Computed values

NbMoCN (P3m1) | revTPSS | mean density of states in a window of roughly ±0.4 eV centred on E_F: 0.338 states/eV per atom
holmium monobismuthide (Fm-3m) | r2SCAN meta-GGA | computed band gap E_g: 0.0 eV [measured: band gap = 0 eV (metallic, no gap)]
ordered Sn0.5Si4.5C (Cm) | r2SCAN+rVV10 | computed band gap E_g: 0.0 eV
(001) FeCo3 surface (C2/c), 8.1 Å film | MEAM (force field) | surface energy γ: 2.0 J m⁻²
Al2CS (R3m), (11-20) surface, 3.4 Å film | DFT (PBEsol) | average nearest-neighbour interatomic distance: 2.003 Å | film thickness (nucleus to nucleus): 2.280 Å | minimum atomic pair distance r_min: 1.910 Å
(010) Li3Al2GaO6 surface (C2/m), 12.8 Å film | DFT (PBE) (remark: doubtful: it includes the strain energy of another functional's geometry) | surface energy γ: 1.9 J m⁻²
TlAlPAs (P3m1), (11-20) surface, 6.2 Å film | HSE06 hybrid DFT | computed direct band gap: 1.489 eV
CaPbTi2O6 (P4mm), aluminum substitutional on lead, 1 in 4 | DFT (PBE) | ΔE_sub: -1.2 eV
titanium monosilicide, (010) thin film, about 8 Å thick, with Hf for the outermost Ti | DFT (PBE) | average nearest-neighbour interatomic distance: 2.640 Å | vertical distance between the top and bottom atoms: 6.908 Å | first-neighbor distance from a substitutional site to the film's host atoms: 2.645 Å
Ba2InBi (Amm2) | PET-OMAD-S (machine-learned potential) | ΔH_f: -0.7 eV atom⁻¹
GeSi4C (P3m1), under -2% of biaxial strain in the (0001) plane (on the ordered crystal's own axes) | DFT (PBE) | mean density of states in a window of roughly ±0.4 eV centred on E_F: 0.146 states/eV per atom
rutile GeO2 (P42/mnm), (100) surface, 17.7 Å film | DFT (PBEsol) | valence band maximum below the vacuum level: 8.3 eV